[r²SCAN] Pb3 Si2 Sn3 (P3m1, no. 156): density ρ = 6.449 g/cm^3, mean NN distance = 2.706 Å, cell parameter a = 4.522 Å, lattice constant c = 15.04 Å, average nearest-neighbor distance at the 4-coordinate Pb site = 2.840 Å
[r²SCAN] C2 Mo2 Zr1 (Immm, no. 71): density ρ = 7.592 g/cm^3, mean NN distance = 2.154 Å, cell parameter a = 3.154 Å, b = 4.185 Å, lattice constant c = 10.18 Å, average nearest-neighbor distance at the 4-coordinate Mo site = 2.119 Å
[HSE] Ca4 Ga6 O13 (I-43m, no. 217): density ρ = 3.582 g/cm^3, mean NN distance = 1.932 Å, cell parameter a = 9.001 Å, average nearest-neighbor distance at the 4-coordinate Ga site = 1.839 Å
[r²SCAN] Ag2 Au5 Cd1 (Immm, no. 71): density ρ = 15.41 g/cm^3, mean NN distance = 2.905 Å, cell parameter a = 5.809 Å, b = 5.857 Å, lattice constant c = 8.317 Å, average distance from Au to its 12 nearest neighbors = 2.925 Å
[GGA-PBEsol] lanthanum copper oxysulfide (P4/nmm, no. 129): density ρ = 6.406 g/cm^3, mean NN distance = 2.359 Å, cell parameter a = 3.936 Å, lattice constant c = 8.385 Å, average nearest-neighbor distance at the 4-coordinate La site = 2.339 Å [lab value: density 6.14 g/cm³ (measured density), a = 3.996, c = 8.517 Å (powder, X-ray diffraction)]
[r²SCAN] Ba2ZnCd3O6 (C2): density ρ = 6.953 g/cm^3, mean NN distance = 2.233 Å, cell parameter a = 5.772 Å, b = 11.38 Å, lattice constant c = 5.779 Å, β (conventional cell) = 103.4 °
[r²SCAN] F6 Ga1 K1 Sn1 (P312, no. 149): density ρ = 3.987 g/cm^3, mean NN distance = 2.039 Å, cell parameter a = 5.826 Å, lattice constant c = 4.840 Å, average nearest-neighbor distance at the 6-coordinate K site = 2.526 Å
[r²SCAN] Hf2NbCN2 (I4/mmm): density ρ = 11.73 g/cm^3, mean NN distance = 2.228 Å, cell parameter a = 3.177 Å, lattice constant c = 13.74 Å, average nearest-neighbor distance at the 6-coordinate Nb site = 2.278 Å
[r²SCAN] N2 P1 Sn1 Zr4 (P-6m2, no. 187): density ρ = 6.909 g/cm^3, mean NN distance = 2.438 Å, cell parameter a = 3.375 Å, lattice constant c = 13.22 Å, average nearest-neighbor distance at the 3-coordinate Zr site = 2.302 Å
[r²SCAN] SrCa2F6 (P-31m): density ρ = 3.094 g/cm^3, mean NN distance = 2.276 Å, cell parameter a = 5.952 Å, lattice constant c = 4.928 Å, average nearest-neighbor distance at the 6-coordinate Ca site = 2.255 Å
[r²SCAN] C1 Si1 Ta2 (Pmn2_1, no. 31): density ρ = 11.83 g/cm^3, mean NN distance = 2.259 Å, cell parameter a = 3.046 Å, b = 6.850 Å, lattice constant c = 5.408 Å, average distance from the Ta site to the atoms in its nearest-neighbour shell = 2.142 Å
[HSE] N1 S1 Ta1 (C2/m, no. 12): density ρ = 6.215 g/cm^3, mean NN distance = 2.052 Å, cell parameter a = 12.77 Å, b = 3.875 Å, lattice constant c = 9.832 Å, β (conventional cell) = 94.15 °